DFT results

formula & symmetry & case & functional & V/N [Å3/atom] & experimental value \\
\hline
Ca4Ni & Pm-3m, cubic & - & r2SCAN-L & 34 & - \\
FH2MgRb & P4/mmm, tetragonal & uniaxial strain ε = +0.75% along [110] & SOGGA11 & 16 & - \\
tetragonal scheelite BiO4V & - & (110) plane strained biaxially by +1.5% & DFT-PBEsol & 13 & unstrained BiO4V (Pbcn): volume = 13.51 Å³/atom (diffraction) \\
AgCuInSe4Tl & I-4, tetragonal & - & DFT (LDA) & 26 & - \\
AlAsPTl & Cm, monoclinic & - & DFT-PBEsol & 25 & - \\
AlMoN2Ti2 & Imm2, orthorhombic & under 16 GPa & PET-MAD-S 1.6 (machine-learned potential) & 11 & - \\
SiC & Imm2 & -1.6% biaxial strain in the (100) plane & DFT-r2SCAN & 11 & unstrained SiC (24-layer polytype, R3m): volume = 10.37 Å³/atom (diffraction) \\
Au2IK3 & P4/mmm, tetragonal & - & vdW-DF3-opt1 & 31 & - \\